Computed values

[rev-vdW-DF2] ordered InSe0.75S0.25 (space group P3m1): electron band mass = 0.07 m_0
[PBE+rVV10L] TaHf2NbGe4 (space group Pmmm), on the lattice of TaHf2NbSi4: mean density of states in a window of roughly ±0.2 eV centred on EF = 0.421 states/eV per atom
[HSE06@PBE] ordered In0.75Ga0.25Se0.75S0.25 (space group P3m1), +1.5% biaxial (0001) strain at constant perpendicular cell length: computed direct band gap = 0.852 eV
[DFT-PBEsol] anatase-type SnO2 (space group I41/amd), -3% biaxial strain in the (100) plane (remark: doubtful): hole effective mass mh* harmonically averaged over directions = 2.438 m_0
[DFT-PBEsol] B20 iron monosilicide (remark: doubtful: the gap is so narrow that the bands may be crossed or inverted): computed direct band gap = 0.154 eV; vs lab value: smallest direct gap 0.07 eV (cubic FeSi (B20), single crystal, 7 K, spectroscopic ellipsometry)
[DFT-PBE] rock-salt zinc(II) oxide (space group Fm-3m) (remark: doubtful): E_Hill = 164.6 GPa, second-order elastic constant C11 = 219.8 GPa, second-order elastic constant C12 = 138.4 GPa, polycrystalline Poisson's ratio ν (Hill average) = 0.334, longitudinal wave speed cL in a polycrystal = 6.118 km s⁻¹, Debye temperature derived from elastic moduli = 470.1 K; vs lab value: ZnO (P63mc): Young's modulus 124 GPa (298 K), longitudinal speed of sound 6.4 km/s (300 K), Debye temperature 416 K; ZnO (zincite, P63mc): Poisson's ratio 0.357
[rev-vdW-DF2] PbCdCl4 (space group P2/m): electron band mass = 0.69 m_0
[PET-MAD-S 1.6 (machine-learned potential)] gallium aluminum nitride (Ga2AlN3) (space group Cm): volume per atom = 11.1 Å³/atom
[WC] hafnium niobium selenide (HfNbSe4), sheet, uniaxially strained in-plane by +0.5%, normal to a shortest lattice vector: vacuum work function = 5.08 eV
[DFT-PBEsol] SnSi3O8 (space group Cmmm): enthalpy of formation = -2.45 eV atom⁻¹
[rev-vdW-DF2] InGa3S4 (space group P3m1): hole effective mass mh* harmonically averaged over directions = 0.344 m_0
[DFT-PBE] ruthenium cobalt palladium silicide (RuCo2PdSi8) (space group P4/mmm), pressurized to 8 GPa: mean density of states in a window of roughly ±0.4 eV centred on EF = 0.311 states/eV per atom
[DFT (r2SCAN)] intermetallic CoCu (space group R-3m) (remark: doubtful: it includes the strain energy of another functional's geometry): enthalpy of formation = 0.11 eV atom⁻¹
[DFT-PBEsol] Zr3TiO8 (space group Pmm2): computed direct band gap = 2.876 eV
[WC] B1 scandium monoselenide: volume per atom = 20.0 Å³/atom; vs lab value: volume 20.09 Å³/atom (diffraction)
[PET-OMat-S (machine-learned potential)] ordered Ge0.2Si0.8C (space group I-4m2) (remark: without LO-TO splitting): ω_max(Γ) = 892 1/cm
[DFT (LDA)] intermetallic Fe4Co3Pd (space group P4/mmm), P4/mmm configuration, 33% heteroatomic pairs: computed band gap = 0.00 eV
[rev-vdW-DF2] PtCu5 (space group Cmmm), +2% uniaxial strain along [001]: computed band gap = 0.00 eV
[DFT-PBEsol] intermetallic Ag2In (space group P63/mmc): mean density of states in a window of roughly ±0.2 eV centred on EF = 0.229 states/eV per atom
[RPBE] NbW3S8 (space group P-6m2): mean density of states in a window of roughly ±0.4 eV centred on EF = 0.187 states/eV per atom
[DFT (r2SCAN)] Sr2HfTiO6 (space group C2/m): mean bond length between the Ti site and its 6 nearest neighbours = 1.968 angstrom
[DFT-PBE] BaSrIrO4 (space group I4mm), -3% biaxial strain in the (001) plane, other dimensions held: mean density of states in a window of roughly ±0.2 eV centred on EF = 0.484 states/eV per atom
[DFT-PBE] InCr3O4Cl4, sheet, biaxially strained in plane by +1.5%: magnetization M = 0.75 μB/atom
[DFT-PBEsol] intermetallic PdNi (space group R-3m), uniaxial strain ε = -1.5% along [11-20]: computed band gap = 0.00 eV
[DFT-PBEsol] HfZr2TiO8 (space group P2/m), -1% biaxial strain in the (001) plane: computed direct band gap = 2.498 eV
[PBE+D3(BJ)] ordered BiTe0.5Se0.5 (space group P3m1): enthalpy of formation = -0.26 eV atom⁻¹
[DFT-PBE] Ta2CGe (space group R-3m): mean density of states in a window of roughly ±0.2 eV centred on EF = 0.571 states/eV per atom, average electron speed at the Fermi level = 5.727 10⁵ m/s
[GLLB-SC] ordered Ga0.75Al0.25P0.25As0.75 (space group Amm2), uniaxial ε_[010] = +1.6%, ε⊥ = 0: electron band mass = 0.07 m_0
[DFT-PBE] ordered Sn0.25Si0.25Ge0.5 (space group P3m1), (0001) biaxial strain, ε = +0.8%: cell parameter a = 4.214 angstrom, c-axis lattice parameter = 20.42 angstrom, mass density = 4.632 g/cm³, ⟨dNN⟩ = 2.512 angstrom, minimum distance from Sn to its nearest neighbors = 2.621 angstrom, longest Sn bond length in the first coordination shell = 2.689 angstrom
[PBEsol+D3] ordered In0.5Ga0.5Sb (space group P3m1): frequency of the lowest Γ-point optical mode (negative values denote imaginary frequencies) = 29.34 1/cm
[PBE+U] HgNi2As2O8 (space group Fddd): enthalpy of formation = -1.34 eV atom⁻¹
[PET-MAD-S 1.6 (machine-learned potential)] ordered PtGe0.5Si0.5 (space group Pmn21), (001) biaxial strain, ε = -3%: volume per atom = 15.3 Å³/atom